DFT results

Ni<sub>3</sub>Sb (R-3m) by PET-OMat-S (machine-learned potential) => elastic modulus C<sub>11</sub> 121.1 GPa, elastic modulus C<sub>12</sub> 99.55 GPa, elastic modulus C<sub>13</sub> 133.1 GPa, elastic modulus C<sub>33</sub> 160.8 GPa, elastic modulus C<sub>44</sub> 66.59 GPa
LaOs<sub>4</sub>Bi<sub>12</sub> (Im-3) by LAK => DOS within ~0.4 eV of E<sub>F</sub> 0.339 states/eV per atom
nevskite (BiSe), +0.8% (0001) biaxial strain by PBE+D3(BJ) => strain energy 0.802 meV atom⁻¹, ⟨σ<sub>∥</sub>⟩ (tension positive) 0.608 GPa
In<sub>4</sub>C<sub>2</sub>Sn (R3m) by vdW-DF-C09 => DOS within ~0.2 eV of E<sub>F</sub> 0.294 states/eV per atom
Ca<sub>2</sub>CoTe<sub>3</sub>O<sub>9</sub> (P-1) by r²SCAN => calculated band gap on the k-point mesh, which may exceed the true gap (0 if below 0.1 eV) 1.88 eV
Tl<sub>3</sub>TaSe<sub>4</sub> (I-43m) by GW (G₀W₀@PBE) => calculated band gap 2.75 eV
ordered In<sub>0.5</sub>Ga<sub>0.25</sub>Al<sub>0.25</sub>O (P-3m1) by MACE-MPA-0 (machine-learned potential) => cell volume per atom 13.0 Å³ per atom
ordered Hf<sub>0.25</sub>Ti<sub>0.75</sub>Si<sub>2</sub> (C222), +2% biaxial strain in (001), no Poisson relaxation by SevenNet-l3i5 (machine-learned potential) => strain energy 12.85 meV atom⁻¹, ⟨σ<sub>∥</sub>⟩ (tension positive) 6.654 GPa
MgZnO2 (P3m1) by PBE => E<sub>f</sub> -2.02 eV atom⁻¹
ordered InSe<sub>0.5</sub>S<sub>0.5</sub> (P-6m2), -1.6% (0001) biaxial strain by PBE+D3(BJ) => direction-averaged hole mass m<sub>h</sub> (harmonic mean) 0.243 m_0, strain energy 4.381 meV atom⁻¹, ⟨σ<sub>∥</sub>⟩ (tension positive) -1.424 GPa
ordered Hf<sub>0.5</sub>Ti<sub>0.5</sub>O<sub>2</sub> (Pc), cell parameters taken from HfZrO<sub>4</sub> by PBEsol => mean NN distance 1.922 Å, mean distance between the titanium site and the 7 closest atoms 2.163 Å
FeCoO2 (P4/mmm), +1.5% biaxial strain in the (001) plane, other dimensions held by PET-OMat-S (machine-learned potential) (remark: not the ground state) => strain energy 4.086 meV atom⁻¹, ⟨σ<sub>∥</sub>⟩ (tension positive) 4.097 GPa
monoclinic InSe (C2/m) by r2SCAN+D3(BJ) => cell volume per atom 26.9 Å³ per atom
PdCo2PtGe2 (P-6m2) by PBE => lattice constant a 4.260 Å, lattice parameter c 5.343 Å, mass density 11.17 g cm⁻³, mean NN distance 2.516 Å
BaYCrO<sub>4</sub> (Pnma) by r²SCAN => maximum local spin moment 2.760 μ_B
CuInSSe (Cc) by PBE+U => direction-averaged hole mass m<sub>h</sub> (harmonic mean) 0.295 m_0
ordered Hf<sub>0.75</sub>Zr<sub>0.25</sub>N (Cmmm), +2% biaxial strain in (001), no Poisson relaxation by PBE (remark: doubtful) => strain energy 17.18 meV atom⁻¹
SnSi<sub>5</sub>C<sub>6</sub> (P31m) by PET-OMAD-S+D3(BJ) (machine-learned potential) => elastic modulus C<sub>44</sub> 132.0 GPa, Hill-averaged Poisson ratio 0.192, Vickers hardness (empirical model) 23.97 GPa, polycrystalline P-wave velocity 9.972 km/s, polycrystalline transverse sound velocity 6.155 km/s, Debye temperature from elastic constants 910.6 K
KLaZr<sub>2</sub>O<sub>6</sub> (P4/mmm) by PBE => CBM effective mass 0.56 m_0
CdZnO2 (P3m1) by r2SCAN+rVV10 (remark: without LO-TO splitting) => highest Γ-point phonon frequency 558 cm⁻¹
Cs4PdNiSb4 (C2/m) by PET-OMat-S (machine-learned potential) (remark: without LO-TO splitting) => highest Γ-point phonon frequency 264 cm⁻¹
GeSi<sub>2</sub>N<sub>4</sub> (Pm), +3% [010]/[100] shear strain by GFN1-xTB (tight binding) => CBM effective mass 0.88 m_0
CdZn<sub>2</sub>Te<sub>3</sub> (P3m1) by PBEsol => cell volume per atom 29.9 Å³ per atom
tetragonal BaTiO<sub>3</sub> (P4mm), +0.75% (100) biaxial strain by PET-MAD-S 1.6 (machine-learned potential) => cell volume per atom 13.1 Å³ per atom [experimental value: unstrained BaTiO3 (P4mm): volume = 12.81 Å³/atom (298 K, diffraction)]
Ta<sub>2</sub>ReMoP<sub>4</sub> (P3m1) by PET-OMat-S (machine-learned potential) => cell volume per atom 15.1 Å³ per atom
MoCrN (P4/nmm) by MACE-MPA-0 (machine-learned potential) (remark: without LO-TO splitting) => highest Γ-point phonon frequency 517 cm⁻¹
wurtzite GaAs (P6<sub>3</sub>mc), +2.4% biaxial strain in (0001), no Poisson relaxation by Tersoff (force field) => lowest Γ-point phonon frequency excluding acoustic modes (imaginary reported as negative) 98.50 cm⁻¹
ordered Si<sub>0.5</sub>Ge<sub>0.5</sub> (Pmm2), +0.8% (001) biaxial strain by PBE => lowest Γ-point phonon frequency excluding acoustic modes (imaginary reported as negative) 93.25 cm⁻¹
SnHf2O6 (C2) by PBEsol => mean distance between the hafnium site and the 4 closest atoms 1.937 Å
BaSiO<sub>3</sub> (Amm2), +2% (001) biaxial strain by PBEsol => calculated E<sub>g</sub> (direct) 3.134 eV
Cd2ZnTe3 (P3m1), -1.2% biaxial strain in the (0001) plane by HSE06@PBE => calculated band gap 1.28 eV
AlCd2InO5 (P63/mmc) by PBEsol => cell volume per atom 13.6 Å³ per atom